Computed values

DD-r2SCANH with spin-orbit coupling run on SnTi2O6 (#136) finished: calculated band gap = 3.63 eV
HSE06+D3 run on Sb3AsSe6 (P21/m) finished: formation energy = -0.19 eV per atom
DFT (r2SCAN) run on SnHgK2Te4(301) surface (#121) finished: surface energy = 0.27 J/m²
r2SCAN+rVV10 run on ZnCu2GeTe2Se2 (#5) finished: formation energy = -0.30 eV per atom
DFT (r2SCAN) run on AlBeLa3S7 (#173) finished: density = 4.17 g/cm³, energy above competing phases = 66 meV/atom, cohesive energy = 5.32 eV/atom
hybrid DFT (HSE06) run on InGa2AlO6 (Pna21) finished: calculated least direct gap = 4.23 eV, calculated band gap with spin-orbit coupling = 4.23 eV
DFT (r2SCAN) run on Nb25Ba4O40 (#10) finished: shear modulus = 87 GPa, Young's modulus = 225 GPa
DFT (r2SCAN) run on FeMn7 (#123) finished: shear modulus = 57 GPa, Young's modulus = 141 GPa
DFT (r2SCAN) run on ErRh3Zn2 (P-3m1), neutral Zn vacancy (remark: 4f moments left out) finished: change of the net moment by a vacancy = 0.00 μB
DFT (r2SCAN) run on Ru2O5 (C2/c), (20-1) surface finished: work function = 6.49 eV
DFT (r2SCAN) run on Ga6Pt4La (#187) finished: formation energy = -0.84 eV per atom
DFT (r2SCAN) run on Ni3Si2 (Cmcm), interstitial O (remark: with the framework broken) finished: binding energy of one added O atom = 0.75 eV
DFT (r2SCAN) run on Ir3Ru(110) surface (#139) finished: work function = 4.86 eV
r2SCAN+rVV10 run on YBe3As3 (R-3) finished: net magnetic moment = 0.00 μB per atom
DFT (r2SCAN) run on Ni4Y3P4 (#71) finished: volume = 15.4 Å³ per atom
hybrid DFT (HSE06) run on Ca2P2S6 (#12) finished: calculated least direct gap = 3.76 eV
DFT (r2SCAN) run on CaAg9Al2 (I41/amd), neutral Ca vacancy, Ca-rich finished: formation energy = 3.11 eV
r2SCAN+rVV10 run on vanadium pentoxide(001) surface (#12) finished: surface energy = 0.26 J/m²
DFT (r2SCAN) run on Ni12Sr2As7 (#174) finished: volume = 14.1 Å³ per atom
DFT (r2SCAN) run on cobalt monoboride (#62), Cu_i (remark: with one B atom pushed out of its site) finished: volume that one added Cu atom takes up = 15.7 Å³
r2SCAN+rVV10 run on Dy2AsSe (#59) finished: volume = 23.8 Å³ per atom
DFT (r2SCAN) run on IrCaSi2 (#63) finished: calculated band gap = 0.00 eV
DFT (r2SCAN) run on trinickel boride (#62), H_i finished: binding energy of one added H atom = -0.02 eV, volume that one added H atom takes up = 2.0 Å³, change of the cell's net moment with one H atom added = 0.00 μB
DFT (r2SCAN) run on HgWTi2 (#123) finished: net magnetic moment = 0.00 μB per atom
a search for hops corrected in HSE06 (with a learned potential, which alone relaxed some or all structures) run on HfGe2O6 (#15) (remark: here with no correction for the supercell's size) finished: migration barrier for interstitial Cu along the easiest path, by HSE06 = 0.547 eV
DFT (r2SCAN) run on ScCu (Pnma) finished: volume = 17.6 Å³ per atom [measured: ScCu (Pm-3m): volume = 17.26 Å³/atom (diffraction)]
DFT (r2SCAN) run on Zr2BS MAX phase finished: formation energy = -1.38 eV per atom
DFT (r2SCAN) run on Pd2Ca3O7 (#36) finished: bulk modulus = 148 GPa
r2SCAN+U run on alpha-sodium manganese dioxide (#12) finished: energy of a vacancy of O in a face = 4.20 eV
DFT (r2SCAN) run on V15Lu16SbO64 (#119) finished: volume = 12.8 Å³ per atom
DFT (r2SCAN) run on Al4Ag8Sr (#139) finished: volume = 19.0 Å³ per atom
r2SCAN+rVV10 run on Sc7Sb2Te2(132) surface (#44) finished: surface energy = 1.02 J/m²